LiCa$_2$AgCl$_6$ (R3), under 2 GPa pressure; N12; atomic volume 22.8 Å³/atom
VSSe (Cm); rev-vdW-DF2; atomic volume 18.4 Å³/atom
Zr$_3$CuN (Cmcm); HSE06 hybrid DFT; atomic volume 16.5 Å³/atom
Co$_3$Ni$_5$ (I$\bar{4}$m2); HSE06 hybrid DFT; atomic volume 11.2 Å³/atom
NiRu$_2$Ge$_2$ (P4/mbm), under 5 GPa pressure; r2SCAN meta-GGA; atomic volume 13.5 Å³/atom
NbSn3S2Se6 (P2/m), -1.5% uniaxial strain along [001]; rev-vdW-DF2; atomic volume 24.7 Å³/atom
Ta$_2$As$_2$SO (P$\bar{1}$); MACE-MPA-0 (machine-learned potential) (remark: doubtful: it relaxed to a cell whose proportions differ from the given one's by over 8%); atomic volume 17.4 Å³/atom
MAX-phase V$_2$GaC; HSEsol; atomic volume 11.3 Å³/atom
VPtGe (P2$_1$/m); HISS+SOC; atomic volume 14.1 Å³/atom
Sr$_2$Pd$_2$TeSeO$_{12}$ (C2); MACE-MPA-0 (machine-learned potential); atomic volume 14.2 Å³/atom
NaZrPO$_5$ (C2/c), biaxially strained by +2.4% in the (001) plane; DFT (PBEsol); atomic volume 13.2 Å³/atom
MgMnCoPt (P$\bar{4}$2m); r2SCAN meta-GGA; atomic volume 14.1 Å³/atom
NbW$_2$Mo$_8$ (C2/m), biaxially strained by -0.8% in the (010) plane; SevenNet-0 (machine-learned potential); atomic volume 16.1 Å³/atom
Cd5HgSe3Te3 (P3m1); Stillinger-Weber (force field); atomic volume 30.8 Å³/atom
Ta$_3$V$_3$In$_2$ (I4mm); MACE-MPA-0 (machine-learned potential); atomic volume 17.4 Å³/atom
W$_3$As$_4$ (I4/mmm); PET-OMAD-S (machine-learned potential); atomic volume 15.7 Å³/atom
AlB$_7$P$_6$As$_2$ (P3m1); DFT (PBEsol); atomic volume 12.8 Å³/atom
BaSrCuAsO (Pm), 57% unlike-species pairs, Pm ordering; SevenNet-0+D3(BJ) (machine-learned potential); atomic volume 22.3 Å³/atom
In$_3$Al$_2$P$_3$As$_2$ (R3m), biaxially strained by -3.6% in the (0001) plane; GFN1-xTB (tight binding); atomic volume 23.4 Å³/atom
LiCu$_2$TaSeS$_3$ (Cm); HSE06 hybrid DFT; atomic volume 24.1 Å³/atom
CuInTe2 (I-42d); PET-MAD-S 1.6 (machine-learned potential); atomic volume 30.3 Å³/atom [observed: volume = 29.33 Å³/atom (diffraction)]
dicalcium stannate (Pbam), biaxially strained by -1.5% in the (010) plane; r2SCAN meta-GGA; atomic volume 12.9 Å³/atom [observed: unstrained Ca2SnO4 (Pbam): volume = 13.02 Å³/atom (diffraction)]
Fe5Co2Pt2Ni (P4mm), +1.2% biaxial strain in the (100) plane; SevenNet-l3i5 (machine-learned potential); atomic volume 12.4 Å³/atom
Fe$_6$CAs$_2$ (P$\bar{3}$1m), under 10 GPa pressure; HSE06 hybrid DFT (remark: doubtful: it relaxed to a cell whose proportions differ from the given one's by over 8%); atomic volume 12.9 Å³/atom
Zr$_6$PdSe$_2$ (P$\bar{6}$2m), under 5 GPa pressure; PET-MAD-S 1.6 (machine-learned potential); atomic volume 19.4 Å³/atom
Zr$_6$AuSn (Pm$\bar{3}$); WC; atomic volume 20.8 Å³/atom
BaGa$_2$SnO$_6$ (P4/mmm); DFT (PBEsol); atomic volume 11.6 Å³/atom
ordered Ta$_{0.25}$Nb$_{1.75}$N (P3m1); MACE-MPA-0 (machine-learned potential); atomic volume 13.5 Å³/atom
In$_2$Cu$_3$ (R$\bar{3}$m); HSE06 hybrid DFT; atomic volume 17.5 Å³/atom
Sc$_2$TaMn$_2$ (Cmmm); DFT (PBEsol); atomic volume 17.1 Å³/atom
CuAu-ordered copper indium disulfide, biaxially strained by -0.8% in the (001) plane; DFT (PBEsol); atomic volume 20.7 Å³/atom [observed: unstrained CuInS2 (I-42d): volume = 21.04 Å³/atom (diffraction)]
Mn$_2$CrSnS$_6$ (R3); r2SCAN meta-GGA; atomic volume 19.2 Å³/atom